Simulation summary

1T-hafnium diselenide (space group P-3m1) | r2SCAN+rVV10 | theoretical bandgap energy 0.81 eV [experiment: band gap = 1.13 eV (CdI2 type, indirect, optical absorption)]
HfTi2MoN4 (space group P3m1) | HISS | theoretical bandgap energy 0.00 eV
Hf2ZrSe2Te4 (space group P3m1) | rVV10 | E_form -0.95 eV atom⁻¹
BaGeAs2O8 (space group C2/m) | hybrid DFT (HSE06) | theoretical Eg^dir 5.165 eV
nickel germanide (space group P4/nmm), (110) biaxial strain, ε∥ = -4.5%, ε⊥ = 0 | DFT-PBEsol | theoretical bandgap energy 0.00 eV
NaAlAsH (space group P6_3mc), +2% [11-20] uniaxial strain | DFT (r2SCAN) (remark: without LO-TO splitting) | highest-frequency Γ mode without LO–TO splitting 1677 1/cm
SrPdZnGa (space group R3m) | DFT-PBEsol | C13 22.87 GPa | C33 79.49 GPa | C44 12.91 GPa | isotropically averaged Drude plasma energy 4.691 eV | ab-plane unscreened plasma frequency 5.466 eV | intraband plasma energy for polarisation parallel to the c axis 2.502 eV
Nb3WSn2 (space group Amm2) | LAK (remark: doubtful: it includes the strain energy of another functional's geometry) | E_form 0.05 eV atom⁻¹
BaTiN2 (space group I-42d) | DFT (r2SCAN) | E_form -1.47 eV atom⁻¹
ordered Si0.5Ge0.5 (space group Fmmm), (001) biaxial strain, ε∥ = -1.5%, ε⊥ = 0 | DFT (r2SCAN) (remark: doubtful: the gap is so narrow that the bands may be crossed or inverted) | theoretical Eg^dir 0.343 eV
HfTiSi (space group P-62m) | GAM | E_form -0.95 eV atom⁻¹
InAlSb2 (space group P3m1), +3% biaxial strain in the (11-20) plane | DFT (r2SCAN) | average volume per atom 33.7 Å³/atom
rhombohedral arsenic telluride, -1.5% [0001] uniaxial strain | HSE06+D3(BJ) | average volume per atom 25.7 Å³/atom [experiment: unstrained As2Te3 (C2/m): volume = 28.25 Å³/atom (diffraction)]
In3Al2N3As2 (space group R3m) | hybrid DFT (HSE06) | average volume per atom 17.9 Å³/atom
K3YNb2O8 (space group P-3m1) | SevenNet-l3i5 (machine-learned potential) | average volume per atom 18.6 Å³/atom
NbRu5Si4 (space group P4/mmm) | hybrid DFT (HSE06) | average DOS within approximately ±0.2 eV of the Fermi level 0.288 states/eV per atom | polycrystalline shear modulus in the Voigt-Reuss-Hill approximation 89.13 GPa | isotropic Young's modulus in the Voigt–Reuss–Hill (VRH) scheme 242.1 GPa | C11 541.7 GPa | C12 152.8 GPa | C13 176.2 GPa
Ca2Ga2Se5 (space group P-3m1), on the lattice of Ca2Al2Se5 | r2SCAN+rVV10 | theoretical Eg^dir 0.383 eV
Y2Ge (space group R-3m) | mBEEF | average DOS within approximately ±0.2 eV of the Fermi level 0.687 states/eV per atom | average Fermi velocity 2.844 10⁵ m/s
TiNbV4 (space group F-43m) | DFT (LDA) | average volume per atom 14.1 Å³/atom
AsPS3 (space group Pc) | DFT (LDA) (remark: doubtful: it relaxed to a cell whose proportions differ from the given one's by over 8%) | mixing enthalpy with respect to P21/c As2S3 and P21/c P2S3 -0.627 meV/atom
Zr2In (space group P6_3/mmc) | DFT (r2SCAN) | electrical resistivity at 300 K 59.1 micro-ohm cm
Be2HgSSe2 (space group Cmc2_1) | DFT (r2SCAN) | E_form -0.74 eV atom⁻¹
hafnium triselenide (space group P2_1/m), -0.5% biaxial strain parallel to (001) | HISS | theoretical bandgap energy 1.20 eV [experiment: unstrained HfSe3 (ZrSe3 type, P21/m): optical gap = 1.02 eV (diffuse reflectance spectroscopy)]
Ta3Mn3Ir3Al2Tl (space group Imm2) | HISS (remark: doubtful) | effective mass of electrons 0.33 m0